| compound | symmetry | theory | result | experiment |
|---|---|---|---|---|
| K<sub>4</sub>SnSe<sub>4</sub> | P-43n | HSE | calculated least direct gap 3.13 eV; calculated band gap with spin-orbit coupling 3.02 eV | - |
| W4Te7Se | P63mc | HSE | calculated least direct gap 1.28 eV; calculated band gap with spin-orbit coupling 0.99 eV | - |
| hexagonal GST-147 | P-3m1 | HSE | calculated least direct gap 0.59 eV; calculated band gap with spin-orbit coupling 0.15 eV | GeSb4Te7 (amorphous): optical gap 0.5 eV (film, optical transmission) |
| Li<sub>3</sub>Cu<sub>2</sub>Al<sub>5</sub>Se<sub>4</sub>S<sub>6</sub> | C222 | HSE | calculated least direct gap 3.44 eV; density 3.22 g/cm³; energy above competing phases 23 meV/atom | - |
| Ba<sub>5</sub>Sr<sub>3</sub>Ca<sub>8</sub>Si<sub>8</sub> | P4mm | HSE | calculated least direct gap 0.64 eV; calculated band gap with spin-orbit coupling 0.62 eV | - |
| Tl<sub>2</sub>NbV<sub>5</sub>O<sub>16</sub> | P2<sub>1</sub>/m | r²SCAN | calculated least direct gap 1.87 eV | - |
| Al<sub>17</sub>O<sub>21</sub>N<sub>3</sub> | Cm | HSE | calculated least direct gap 5.80 eV | - |
| W(AsO3)(AsO4) | P-3 | r2SCAN+U | calculated least direct gap 2.57 eV | - |
| lanthanum tungsten nitride | Pna2<sub>1</sub> | HSE | calculated least direct gap 1.78 eV; calculated band gap with spin-orbit coupling 1.77 eV; density 9.45 g/cm³; energy above competing phases -54 meV/atom | LaWN3 (R3c): smallest direct gap 2.2 eV (powder), band gap 1.2 eV (powder) |
| Si3N4 | P63/m | HSE | calculated least direct gap 5.55 eV | Si3N4 (cubic spinel, Fd-3m): band gap 4.8 eV (powder, soft X-ray absorption and emission spectroscopy) |
| Mg<sub>4</sub>CdTe<sub>5</sub> | I4/m | HSE06+D3 | calculated least direct gap 0.87 eV; calculated band gap with spin-orbit coupling 0.39 eV; density 5.63 g/cm³; energy above competing phases 42 meV/atom | - |
| Ca<sub>3</sub>TiO<sub>5</sub> | P4/mmm | HSE | calculated least direct gap 3.78 eV | - |
| CaTa<sub>2</sub>F<sub>12</sub> | R-3 | HSE | calculated least direct gap 8.81 eV | - |
| Gd2O2(SeO4) | C2/c | HSE | calculated least direct gap 5.11 eV | - |
| K<sub>3</sub>SiH<sub>3</sub>S<sub>2</sub> | I4cm | HSEsol | calculated least direct gap 4.34 eV; density 1.77 g/cm³; energy above competing phases 58 meV/atom | - |
| behierite (tantalum borate) | - | HSE | calculated least direct gap 5.29 eV; calculated band gap with spin-orbit coupling 5.25 eV | - |
| ThMgSbN | P6<sub>3</sub>mc | r²SCAN | calculated least direct gap 1.08 eV | - |
| SrLaScHfO<sub>6</sub> | Pc | HSE | calculated least direct gap 5.83 eV | - |
| Li<sub>4</sub>CdZnIn<sub>4</sub>Se<sub>4</sub>S<sub>6</sub> | P2<sub>1</sub>/m | HSE | calculated least direct gap 2.43 eV | - |
| tungsten dinitride | P6<sub>4</sub>22 | HSE | calculated least direct gap 1.79 eV; calculated band gap with spin-orbit coupling 1.61 eV; density 5.68 g/cm³; energy above competing phases 227 meV/atom | WN2 (hexagonal): density 7700 kg/m³ |
| NaSiB<sub>3</sub>O<sub>7</sub> | P2<sub>1</sub> | r2SCAN+rVV10 | calculated least direct gap 6.18 eV | - |
| Sr2MgGeTe | P63/mmc | HSE | calculated least direct gap 1.30 eV; calculated band gap with spin-orbit coupling 0.73 eV | - |
| Na2CaMg(PO4)2 | P21/c | HSE | calculated least direct gap 7.18 eV | - |
| K<sub>2</sub>CuVSe<sub>4</sub> | Fddd | HSE | calculated least direct gap 2.10 eV; calculated band gap with spin-orbit coupling 1.90 eV | - |
| RbBa<sub>3</sub>TaO<sub>6</sub> | R-3c | HSE | calculated least direct gap 5.11 eV | - |
| LiAl<sub>2</sub>AsS<sub>2</sub> | Cmc2<sub>1</sub> | HSE | calculated least direct gap 2.78 eV | - |
| Be<sub>8</sub>Hg<sub>2</sub>Po<sub>7</sub>Te<sub>3</sub> | P1 | HSE | calculated least direct gap 1.98 eV; calculated band gap with spin-orbit coupling 1.28 eV | - |
| NaMo2O4F5 | C2 | HSE06+D3 | calculated least direct gap 5.44 eV; density 3.37 g/cm³ | - |
| KNa<sub>2</sub>Ba<sub>2</sub>H<sub>5</sub>Br<sub>2</sub> | I4/mmm | HSEsol | calculated least direct gap 4.24 eV; density 3.43 g/cm³; energy above competing phases 49 meV/atom | - |
| CaMnO<sub>2</sub> | R-3m | HSE | calculated least direct gap 4.18 eV | - |
| YV<sub>3</sub>O<sub>6</sub> | C2/m | HSE | calculated least direct gap 2.53 eV | - |
| K<sub>3</sub>Y<sub>3</sub>Sb<sub>4</sub> | I-43d | HSE | calculated least direct gap 1.44 eV; calculated band gap with spin-orbit coupling 1.37 eV | - |